Calculated properties

HSE06 gives the (11-20) KIrS2 surface in R-3m, rhombohedral (9.3 Å thick layer) a theoretical band gap of 1.19 eV.
PBEsol predicts that the (100) surface of Cd2Zn3S3Se2 in Imm2 (7.9 Å film) has a theoretical band gap of 1.77 eV.
HSE12 gives the (001) AgBO2 surface in C2/c, monoclinic (3.8 Å thick layer) a theoretical band gap of 4.84 eV.
HSEsol predicts that a (110)-oriented film of BaPdS2 (thickness of about 11 Å, with substitution of the outermost Ba by Ca) has a theoretical band gap of 1.53 eV.
Experiment gives bulk YGe (Cmcm) a band gap of 0 eV (metallic, no gap). HSE12s+SOC predicts that the (110) CrB-type YGe surface in Cmcm, orthorhombic (7.9 Å thick layer) has a theoretical band gap of 0.00 eV.
HISS gives a (100) film of Ca2AlF8 (about 13 Å thick (on the ordered crystal's own axes), with Ba for the outermost Ca) a theoretical band gap of 0.00 eV.
LDA predicts that NbMo in P4/nmm, tetragonal has a theoretical band gap of 0.00 eV.
Measurements on bulk Sr2TiO3F2 (P4/nmm) find a band gap of 3.36 eV (powder, 295 K, diffuse reflectance). HSE06 gives the (100) surface of Sr2TiO3F2 in P4/nmm (7.5 Å film) a theoretical band gap of 5.03 eV.
HSE06 predicts that Ag2Al6As3PTe4 in Fmm2 has a theoretical band gap of 1.47 eV.
PBEsol+SOC gives the (110) SrLaCoH6 surface in F-43m, cubic (10.3 Å thick layer) a theoretical band gap of 0.00 eV.
HSE06 predicts that the (0001) hexagonal K3Bi surface in P63/mmc, hexagonal (10.9 Å thick layer) has a theoretical band gap of 0.67 eV.
HSE12 predicts that the (001) Sc2InN surface in Cmcm, orthorhombic (4.5 Å thick layer) has a theoretical band gap of 0.00 eV.
HISS gives the (010) surface of InAuAs2 in C2/m (7.4 Å film) a theoretical band gap of 0.00 eV.
r2SCAN gives CdMg3S3Se in Amm2, orthorhombic a theoretical band gap of 2.54 eV.
r2SCAN predicts that the (11-20) ZnAlAsSe surface in R3m, rhombohedral (8.0 Å thick layer) has a theoretical band gap of 2.24 eV.
PBEsol gives Sc5Se4S in Immm, orthorhombic a theoretical band gap of 0.00 eV.
HSE06 predicts that the (110) Ba3Sc2Bi4 surface in C2/m, monoclinic (13.8 Å thick layer) has a theoretical band gap of 0.95 eV.
PBEsol+D3(BJ) predicts that the (11-20) surface of CsPbBiCl6 in P312 (11.0 Å film) has a theoretical band gap of 3.19 eV.
HSE06 gives ZrTiN2 in P-3m1, trigonal a theoretical band gap of 0.00 eV.
HISS predicts that the (010) AgGaSTe surface in Cc, monoclinic (12.7 Å thick layer) has a theoretical band gap of 2.54 eV.
HSE06 gives the (100) BaMg2AgGa surface in I4mm, tetragonal (9.3 Å thick layer) a theoretical band gap of 0.00 eV.
HSE06 gives the (110) CoCrO4 surface in Cmcm, orthorhombic (8.9 Å thick layer) a theoretical band gap of 2.39 eV.
HSE06 predicts that NaO3 in Imm2 has a theoretical band gap of 0.00 eV.
HISS gives the (0001) surface of Fr2RbSb in P63/mmc (18.0 Å film) a theoretical band gap of 0.51 eV.
r2SCAN+SOC gives CrSeI in P21/m, monoclinic a theoretical band gap of 0.77 eV.
HSE06 predicts that the (110) Sc2In2GaN5 surface in C2/m, monoclinic (12.1 Å thick layer) has a theoretical band gap of 1.59 eV.
HISS predicts that AgCu in P4/nmm, tetragonal has a theoretical band gap of 0.00 eV.
HSE06+D3(BJ) gives an isolated sheet of ScSbS3 in P21/m, monoclinic (number of layers: 1) a theoretical band gap of 1.49 eV.
HSE12s gives an isolated sheet of HfSn2S4Se2 in C2/m, monoclinic (N = 3 layers) a theoretical band gap of 1.28 eV.
HSE06 predicts that the (010) CsHg2InSe4 surface in I222, orthorhombic (12.6 Å thick layer) has a theoretical band gap of 2.64 eV.
In the lab, bulk IrSn4 (I41/acd) shows a band gap of 0 eV (a metal, no gap). HSEsol gives the (100) IrSn4 surface in P4/nbm, tetragonal (6.3 Å thick layer) a theoretical band gap of 0.00 eV.
PBEsol predicts that the (110) surface of TiPd2In in Fm-3m (9.0 Å film) has a theoretical band gap of 0.00 eV.